First-principles data

Crystal, Symmetry, Theory, Remark, Result, experimental value
C₈H₆N₂S₆, #14, r²SCAN+rVV10, -, "electrons per atom (filled shells, S 3p) 4.0; band centre from the valence band top (filled shells, S 3p) -2.56 eV", -
Ga₅P₃Se₂S, #25, r2SCAN, -, bulk over shear modulus 1.66; longitudinal sound speed 5.03 km/s; transverse sound speed 2.91 km/s; mean sound speed 3.23 km/s; Debye temperature 343 K; minimum lattice thermal conductivity 0.77 W/(m K), -
CaCuSb₂, #129, r2SCAN, -, plasma frequency 4.70 eV; rms Fermi velocity 6.89 ×10⁵ m/s; resistivity times mean free path 17.0 ×10⁻¹⁶ Ω m²; lowest plasma frequency 2.57 eV; highest plasma frequency 5.46 eV; resistivity times mean free path along best axis 13.0 ×10⁻¹⁶ Ω m², -
CeMg₅Ru₂, #138, r2SCAN, -, volume 20.8 Å³ per atom, -
Ba₃Lu₂MoO₉, #164, r2SCAN, -, electron density of states mass 4.5 m_e; effective density of conduction states at 300 K 2.4e+20 per cm³; distance to the next conduction band 0.07 eV; hole mass 1.5 m_e; hole density of states mass 2.5 m_e; effective density of valence states at 300 K 1e+20 per cm³, -
PbCrPa₂O₈, #65, r²SCAN shifted to the HSE06 gap, -, onset of direct absorption at 10 per μm 0.82 eV; efficiency of an ideal solar cell 0.5 μm thick by direct absorption 22.2 %, -
SrCaMnTiO₆, #99, r²SCAN+U, -, distance to the next valence band of its spin 0.03 eV, -
C₂₄H₂₆Cl₂N₄O₁₂, #13, r²SCAN+rVV10, -, gap slope with pressure -38.0 meV/GPa; theoretical gap slope with log volume 0.60 eV; theoretical least direct gap slope with log volume 0.55 eV; hydrostatic bulk modulus 15.7 GPa, -
CuSeO3, P-1, r²SCAN+U, -, largest spin moment within a sphere 0.72 μB, "CuSeO3 (monoclinic, P21/c): ordered moment 0.73 μB (for Cu, 1.5 K, neutron diffraction)"
Sr₂PdAs₂, #12, r²SCAN+rVV10, -, width of hyperbolic range 0.53 eV; mean interband ε2 from 800 to 2500 nm 8.8, -
MgPt9Zn2, P4/mmm, r2SCAN, -, "electrons per atom (filled shells, Pt 5d) 9.0; band centre from the Fermi level (filled shells, Pt 5d) -3.34 eV; electrons per atom (filled shells, Zn 3d) 10; band centre from the Fermi level (filled shells, Zn 3d) -7.14 eV", -
potassium nitrate phase IV, -, r2SCAN, -, quadrupole coupling size (N) 0.114 MHz; highest NQR line (N) 0.103 MHz, -
Y3NS3, Pnma, r2SCAN, -, mean Bader basin volume (Y) 14.4 Å³; mean Bader basin volume (N) 16.6 Å³; mean Bader basin volume (S) 29.1 Å³, -
YAu₃Ga₂, #12, r2SCAN, -, permittivity at 633 nm (ε1) -9.9; permittivity at 633 nm (ε2) 22, -
Fr₅NbO₄F₂, #38, r²SCAN+rVV10, -, nearest neighbours (Nb–O) 1.86 Å; nearest neighbours (Fr–F) 2.96 Å; nearest neighbours (Fr–O) 2.96 Å, -
LaPd₃Ge₂, #12, r2SCAN, -, volume 18.5 Å³ per atom, -
Sr2Au4Ge3Si, P-4m2, r2SCAN, -, "electrons per atom (filled shells, Si 3p) 3.1; band centre from the Fermi level (filled shells, Si 3p) -3.41 eV", -
Pd6AgZn5, Immm, r2SCAN, -, permittivity at 633 nm (ε1) -6.1; permittivity at 633 nm (ε2) 13, -
Ba₄AlIr₂O₁₀, #36, r2SCAN, -, field gradient Vzz (Al) -0.98 ×10²¹ V/m²; field gradient's asymmetry (Al) 0.45; quadrupole coupling size (Al) 3.47 MHz; highest NQR line (Al) 1.00 MHz, -
TaNbMoFe, #216, r2SCAN, -, states at Fermi level with spin-orbit coupling 0.48 per eV per atom, -
GdBiCu₂O₂Se₂, #99, r2SCAN, -, magnetic moment 0.00 μB per atom, -
RbPbYCl₆, #163, r²SCAN+rVV10, -, volume 33.6 Å³ per atom, -
Ag₂Zn₆Al, #15, r2SCAN, -, volume 15.7 Å³ per atom, -
TlYGeCl6, P312, r²SCAN with spin–orbit coupling, -, r2SCAN gap with the coupling 3.78 eV, -
YSi₄B₁₈C, #12, r²SCAN with spin–orbit coupling, -, r2SCAN gap with the coupling 1.64 eV, -
Rb3YNp2Te6, C2/m, r²SCAN+rVV10, -, mean Bader basin volume (Rb) 29.8 Å³; mean Bader basin volume (Y) 16.9 Å³; mean Bader basin volume (Np) 24.2 Å³; mean Bader basin volume (Te) 50.5 Å³, -
ScInSn₂, #123, r2SCAN, -, unscreened plasma energy of free electrons 5.85 eV; least unscreened plasma energy over polarisations 5.80 eV; lowest plasmon 13.35 eV; plasmonic quality −ε1/ε2 at 633 nm 0.77; sunlight absorbed by an opaque piece 29 %; daylight through a 10 nm film 25 %, -
Sc₁₂Cu₆Ga, #204, r2SCAN, -, mean Bader charge (Sc) 1.24 e; mean Bader charge (Cu) -1.87 e; mean Bader charge (Ga) -2.69 e, -
Nb₂MnPd, #123, r2SCAN, -, permittivity at 633 nm (ε1) -5.9; permittivity at 633 nm (ε2) 31, -
Nd₂Pd₂O₇, #227, r²SCAN shifted to the HSE06 gap, 4f levels left out, refractive index at long wavelengths 2.62; electronic permittivity 6.89; refractive index at 589 nm 2.86; onset of direct absorption at 1 per μm 2.85 eV; theoretical onset above band gap 0.64 eV; onset of direct absorption at 10 per μm 3.18 eV, -
Au₄Sn, #12, r2SCAN, -, "electrons per atom (filled shells, Au 5d) 9.7; band centre from the Fermi level (filled shells, Au 5d) -4.63 eV; electrons per atom (filled shells, Sn 5s) 1.7; band centre from the Fermi level (filled shells, Sn 5s) -7.27 eV; electrons per atom (filled shells, Sn 5p) 2.8; band centre from the Fermi level (filled shells, Sn 5p) -4.42 eV", -
C₁₈H₂₀Au₂N₈, #2, r²SCAN+rVV10, -, electron mass (at 8° from the normal to the bc plane) 2.0 m_e; electron mass (at 6° from b) 4.7 m_e, -